TaNb₆Co₆ (R-3m), -0.75% biaxial strain in the (10-10) plane by DFT (PBEsol) → V/N 13.7 Å^3/atom
ordered Zr₅Cu₂In₀.₅Ga₀.₅ (Cmmm), at 10 GPa by MACE-MPA-0 (machine-learned potential) → V/N 17.9 Å^3/atom
BaAg2As2 (I4/mmm), at 4 GPa by r2SCAN meta-GGA → V/N 22.3 Å^3/atom; vs observed: BaAg2As2 (I4/mmm) at ambient pressure: volume 23.02 Å³/atom (295 K, diffraction)
indium monobromide (Cmcm), -4.5% biaxial strain in the (010) plane by DFT (PBEsol) → V/N 28.6 Å^3/atom; vs observed: unstrained InBr (Cmcm): volume 32.67 Å³/atom (diffraction)
La₂InO₂ (I4/mmm), -1.6% biaxial strain in the (001) plane by DFT (PBEsol) → V/N 23.0 Å^3/atom
Sr₃AlO₄F (I4/mcm) by DFT (PBEsol) → V/N 14.0 Å^3/atom
ZrSiC2 (P-4m2) by HSE06 hybrid DFT → V/N 13.2 Å^3/atom
C5H8NO3PS (P21/c), at 1.5 GPa by HSE06+D3(BJ) → V/N 9.4 Å^3/atom; vs observed: C5H8NO3PS (P21/c) at ambient pressure: volume 10.47 Å³/atom (180 K, diffraction)
V₃IrRh (I4mm) by PET-OMat-S (machine-learned potential) → V/N 13.8 Å^3/atom
C2H7ClN4O4S (P-1) by optPBE-vdW → V/N 10.7 Å^3/atom; vs observed: volume 11.04 Å³/atom (295 K, diffraction)
In2O3 (Cmc21), -1.5% biaxial strain in the (001) plane by HSE06 hybrid DFT → V/N 19.2 Å^3/atom; vs observed: unstrained In2O3 (R-3c): volume 12.61 Å³/atom (diffraction)
NbMo₃CN₃ (P3m1) by PET-OMat-S (machine-learned potential) → V/N 10.5 Å^3/atom